Calculations on Ru4RhCo3 (Pmm2) (-1% biaxial strain in the (001) plane) with DFT (PBEsol) yield a density of states within about 0.2 eV of the Fermi level of 1.182 states/eV per atom, a spin polarisation near the Fermi level of 1.54 %, a largest spin moment on one atom of 0.929 μB, an energy relative to the unstrained cell of 4.675 meV/atom and a mean in-plane stress, positive in tension of -5.964 GPa.
With GFN1-xTB (tight binding), we obtain for orthorhombic Mo3NbS8 (Imm2) ((001) in-plane biaxial strain of -0.5%) a density of states within about 0.4 eV of the Fermi level of 0.328 states/eV per atom.
In experiments on FeBiO3 (R3c), the ordered moment is 3.7 μB (perovskite, for Fe, neutron diffraction). Calculations on R-phase FeBiO3 with LAK yield a largest spin moment on one atom of 4.030 μB.
With DFT (PBE), we obtain for monoclinic TiZrO4 (P21/m) (at p = 15 GPa) a volume of 10.3 Å³/atom.
Calculations on monoclinic NiTi2HfSi4 (Pm) ((100) in-plane biaxial strain of +0.75%) with PET-OMat-S (machine-learned potential) yield a volume of 15.5 Å³/atom.
With DFT (PBE), we obtain for rhombohedral Cd4Mg3O7 (R3m) (using the Mg3Zn4O7 cell parameters) a theoretical band gap of 0.00 eV.
Calculations on orthorhombic CuPdCoFe (Pmmm) ((001) in-plane biaxial strain of +1.5%) with PET-OMat-S (machine-learned potential) yield an energy relative to the unstrained cell of 4.244 meV/atom and a mean in-plane stress, positive in tension of 3.528 GPa.
Calculations on monoclinic Bi2Cd2S4IBr (Cm) (+3.6% biaxial strain parallel to (001), zero out-of-plane strain) with optB88-vdW yield an electron effective mass of 0.35 m_e.
Calculations on monoclinic Ta3CN2 (C2/m) with DFT (r2SCAN) yield a shortest distance from Ta to its first shell of neighbours of 2.152 Å and a longest distance from Ta to its first shell of neighbours of 2.374 Å.
Calculations on tetragonal MoTiK2O6 (P4/mmm) with revTPSS yield a density of states within about 0.2 eV of the Fermi level of 0.093 states/eV per atom.
With HSEsol, we obtain for rhombohedral Cu3TeS3Cl (R3m) (+1% biaxial strain parallel to (11-20), zero out-of-plane strain) a theoretical band gap of 1.59 eV.
With PBE+D3(BJ), we obtain for MoReS4 (P-3m1) a density of states within about 0.4 eV of the Fermi level of 0.462 states/eV per atom.
Calculations on orthorhombic AlGaAsSb (Pmm2) with DFT (PBEsol) (remark: doubtful: the gap is so narrow that the bands may be crossed or inverted) yield a theoretical smallest direct gap of 0.275 eV.
With DFT (r2SCAN), we obtain for a freestanding sheet of VHf3Se8 (remark: doubtful: the average over energy may be far from the value at the Fermi level itself, and can even change the other way) a density of states within about 0.2 eV of the Fermi level of 0.484 states/eV per atom.
Calculations on tetragonal GaCuS2 (P4/mmm) (+3% axial strain in the [001] direction) with DFT (PBEsol) yield a density of states within about 0.2 eV of the Fermi level of 0.385 states/eV per atom, a mean Fermi velocity of 6.835 10⁵ m/s, an energy relative to the unstrained cell of 6.715 meV/atom and a uniaxial stress, positive in tension of 4.359 GPa.
With revTPSS, we obtain for trigonal SnSi5 (P3m1) a volume of 22.3 Å³/atom.
In the lab, unstrained CdCs2Se2O6 (R-3m) shows a volume of 18.52 Å³/atom (298 K, diffraction). Calculations on rhombohedral CdCs2Se2O6 (R-3m) ((10-10) in-plane biaxial strain of +1.5%) with DFT-LDA yield a volume of 17.8 Å³/atom.
Calculations on monoclinic TiMg2B6 (C2/m) with MACE-MPA-0 (machine-learned potential) yield a formation energy of -0.46 eV/atom.
With GFN1-xTB (tight binding), we obtain for rhombohedral SnSi6C7 (R3m) (+3% axial strain in the [11-20] direction) a hole mass (harmonic mean over directions) of 1.760 m_e.
Calculations on rhombohedral TiSiC2 (R3m) (-0.8% axial strain in the [11-20] direction) with DFT (PBEsol) yield a volume of 11.5 Å³/atom.
With BLYP, we obtain for hexagonal NiCo (P63/mmc) a volume of 11.2 Å³/atom.
With SevenNet-0 (machine-learned potential), we obtain for monoclinic Zn2HgBeTe4 (C2) a volume of 29.3 Å³/atom.
With DFT (PBE), we obtain for Ti4CN3 (Cmmm) (+0.8% biaxial strain in the (010) plane) a density of states within about 0.2 eV of the Fermi level of 0.365 states/eV per atom.
Experiment gives unstrained Al3Ta (I4/mmm) a band gap of 0 eV (metallic, no gap). With RPBE+SOC, we obtain for D022 Al3Ta (using the MoAl3 cell parameters) a theoretical band gap of 0.00 eV.
With SevenNet-0 (machine-learned potential), we obtain for tetragonal NiCo2Fe (P4/mmm) ((001) in-plane biaxial strain of +1.2%) a volume of 10.2 Å³/atom.
As measured, IrO2 (P42/mnm) has a formation enthalpy of -242.7 kJ/mol (298.15 K). With DFT (PBEsol), we obtain for anatase-type IrO2 a formation energy of -0.59 eV/atom.
With DFT (PBEsol), we obtain for orthorhombic VGaCs4As4 (I222) a density of states within about 0.2 eV of the Fermi level of 0.222 states/eV per atom and a largest spin moment on one atom of 0.108 μB.
With DFT (PBE), we obtain for Zn2SSe (P3m1) a static dielectric constant of 9.9.
With PBE+D3(BJ), we obtain for trigonal SnVS4 (P3m1) a volume of 19.9 Å³/atom.
With DFT (r2SCAN), we obtain for monoclinic NbTaSc2O8 (P2) (under +6.75% shear between [010] and [100]) a mean distance to the nearest neighbour of 1.942 Å, a shortest distance from O to its first shell of neighbours of 1.862 Å and a longest distance from O to its first shell of neighbours of 2.304 Å.
With MEAM (force field), we obtain for tetragonal Ni8CoMn3 (P4/mmm) a bulk modulus of 177 GPa.
Calculations on cubic SnSrO3 with DFT (PBE) (remark: doubtful) yield a mean distance to the nearest neighbour of 2.226 Å and a mean distance from the Sn site to its 6 nearest neighbours of 2.056 Å.